{"compound": "I6 Sc1 V1", "space_group": "P3̄1m", "method": "vdW-DF-cx", "total magnetic moment per atom [μB per atom]": 0.2}
{"compound": "Ge1 Ir1 Pd1", "space_group": "P6₃/mmc", "method": "PET-MAD-S 1.6 (machine-learned potential)", "formation enthalpy [eV per atom]": -0.1}
{"compound": "Na1 Pb3", "space_group": "P4/mmm", "system": "-0.75% biaxial strain in the (110) plane", "method": "LDA", "remark": "doubtful", "DOS near E_F (about ±0.2 eV) [states/eV per atom]": 0.460, "⟨v_F⟩ [10⁵ m/s]": 6.241, "strain energy E_s [meV/atom]": -0.153, "mean in-plane stress σ_∥ (positive = tensile) [GPa]": -0.184}
{"compound": "Ge2 Ni3 Pt1 Si2", "space_group": "Pm", "system": "-4.5% uniaxial strain along [001], other dimensions held", "method": "PET-OMat-S (machine-learned potential)", "strain energy E_s [meV/atom]": 16.71, "σ (uniaxial, tension positive) [GPa]": -9.225}
{"compound": "Nb1 V1 Zn6", "space_group": "P4/mmm", "method": "GGA-PBE", "V/N [A^3/atom]": 15}
{"compound": "Bi2 Cl1 Dy1 O4", "space_group": "P4/mmm", "method": "GGA-PBE", "total magnetic moment per atom [μB per atom]": 0.6}
{"compound": "Cd2 Cl1 I3", "space_group": "R3̄m", "system": "+1.6% biaxial strain in the (0001) plane, other dimensions held", "method": "PBEsol+D3(BJ)", "calculated bandgap [eV]": 1.9}
{"compound": "C1 Ge4 Si3 Sn2", "space_group": "R3m", "system": "at 4 GPa", "method": "GGA-PBEsol", "V/N [A^3/atom]": 21}
{"compound": "ZrTi3MoN5", "space_group": "R3m", "method": "RPBE", "DOS near E_F (about ±0.2 eV) [states/eV per atom]": 0.390}
{"compound": "InAlSe3", "space_group": "P63/mmc", "method": "LDA", "remark": "doubtful", "DOS near E_F (about ±0.2 eV) [states/eV per atom]": 0.012}
{"compound": "Al1 Ga1 N2", "space_group": "P4/mmm", "system": "-3% uniaxial strain along [001], other dimensions held", "method": "PET-OMAD-S (machine-learned potential)", "strain energy E_s [meV/atom]": 10.55, "σ (uniaxial, tension positive) [GPa]": -13.77}
{"compound": "hafnium titanate", "space_group": "P4̄2₁m", "experiment": "HfTiO4 (orthorhombic alpha-PbO2 type, disordered, Pbcn): formation enthalpy = -3.513 eV/atom (powder, 298 K, oxide-melt solution calorimetry with tabulated oxide enthalpies)", "method": "GGA-PBE", "formation enthalpy [eV per atom]": -3.3}
{"compound": "SnZrS2Se2", "space_group": "P3m1", "method": "optB88-vdW", "DOS near E_F (about ±0.2 eV) [states/eV per atom]": 0.297}
{"compound": "HfSiS", "space_group": "P4/nmm", "method": "GGA-PBE", "elastic constant C44 [GPa]": 92.09, "Hill-averaged Poisson ratio": 0.227, "aggregate compressional wave velocity V_P [km/s]": 5.774, "speed of sound (shear waves, polycrystal) [km/s]": 3.433, "Θ_D (elastic) [K]": 442.0}
{"compound": "Co1 N2 Sn1", "space_group": "P3m1", "method": "PET-OMat-S (machine-learned potential)", "formation enthalpy [eV per atom]": 0.4}
{"compound": "cubic nickel oxide", "system": "+1.6% biaxial strain in the (110) plane", "experiment": "unstrained NiO (Fm-3m): density = 6.8 g/cm³ (crystallised)", "method": "GGA-PBE", "remark": "not the ground state", "density ρ [g cm⁻³]": 6.535, "avg. NN distance r_NN [Å]": 2.106, "shortest Ni nearest-neighbour distance [Å]": 2.106, "d_max from Ni to its first coordination shell [Å]": 2.142}